Calculated properties

triclinic Li₂C₂O₄·8H₂O (P1̄, #2) was studied in r²SCAN+rVV10, where its shear modulus equals 15.5 GPa and its Young's modulus equals 39.1 GPa.
Within scattering in proportion to the density of states in r²SCAN with spin-orbit coupling, rhombohedral Li₂Hf₂IrPtAlSn (R3m, #160) (temperature: 300, doping: 20) is found to have a Seebeck coefficient with 10²⁰ electrons per cm³ at 300 K, with scattering in proportion to the density of states of -330 μV/K and a Seebeck coefficient with 10²⁰ holes per cm³ at 300 K, with scattering in proportion to the density of states of 235 μV/K.
orthorhombic Ni₃Pd₅Te (Amm2, #38) was studied in r²SCAN, where its volume equals 15 Å³ per atom.
Within r²SCAN, monoclinic FeCoGe₂ (C2/m, #12) is found to have a volume of 13 Å³ per atom.
In experiments on SrCl2 (Fm-3m), the volume is 28.30 Å³/atom (diffraction). fluorite-type strontium chloride was studied in r²SCAN, where its volume equals 28 Å³ per atom.
Within r²SCAN, orthorhombic HoTi₃Sn (Pmma, #51) (remark: 4f moments left out; the magnetic order is undecided) is found to have a largest atomic moment of 0.44 μB, a magnetisation of 0.04 T and a size of the spin polarisation at Fermi level of 1 %.
Within r²SCAN, orthorhombic Zr₂TiN₄ (Pnma, #62) (without spin polarization) is found to have a formation energy of -1.7 eV per atom.
Within PBEsol+DMFT at 600 K with a fixed double counting, paramagnetic, cubic La₂₀Mn₈AgC₁₂Sb₇ (Fm3̄m, #225) (double counting: fixed, bands: pbesol, kelvin: 600) is found to have a paramagnet's gap by DMFT of 0.0 eV, a mass enhancement by DMFT of 2.02, an electronic heat capacity coefficient γ by DMFT, per formula unit of 220.5 mJ/(mol K²), a paramagnet's largest lasting local moment along one axis by DMFT of 1.18 μB and a largest instantaneous local moment along one axis by DMFT of 2.23 μB.
monoclinic BaIn₂RuO₆ (C2/m, #12) was studied in r²SCAN, where its formation energy equals -1.8 eV per atom.
tetragonal Ti₂GaSi (I4₁md, #109) was studied in r²SCAN, where its density equals 5.16 g/cm³, its energy above competing phases equals 44 meV/atom, its cohesive energy equals 4.86 eV/atom and its states at Fermi level equals 0.49 per eV per atom.
CuAl2O4 (I-4) was studied in r²SCAN+U (remark: the magnetic order is undecided), where its largest atomic moment equals 0.74 μB, its magnetisation equals 0.14 T and its lead of parallel spins over the best other order equals 0.0 meV per magnetic atom.
monoclinic Mg₂V₃S₅ (C2/c, #15) (u: 5.2, double counting: following, bands: pbesol, kelvin: 600) was studied in PBEsol+DMFT at 600 K with U = 5.2 eV, where its magnetic ions' share of the states at the poorer edge of the gap by DMFT, taken as 0 if there is no gap or a wide band sets it equals 84 %.
monoclinic AlTaWO₇ (P2₁/c, #14) was studied in r²SCAN+rVV10, where its density equals 7.89 g/cm³, its energy above competing phases equals 34 meV/atom and its cohesive energy equals 6.90 eV/atom.
Within r²SCAN, monoclinic NaAlTe₂ (C2/m, #12) is found to have a density of 3.49 g/cm³, an energy above competing phases of 38 meV/atom and a cohesive energy of 3.10 eV/atom.
orthorhombic Na₂SnTe₂S (Cmc2₁, #36) was studied in G0W0@r²SCAN (with r²SCAN's spin-orbit coupling added), where its calculated least direct gap by G0W0 with spin-orbit coupling equals 2.63 eV and its calculated excess of the least direct gap over the band gap by G0W0 with spin-orbit coupling equals 0.00 eV.
Experiment gives AlP (F-43m) a formation enthalpy of -166.5 kJ/mol, or -0.8628 eV/atom (single crystal, 298 K). Within r²SCANh, B3 aluminium phosphide is found to have a formation energy of -0.8 eV per atom.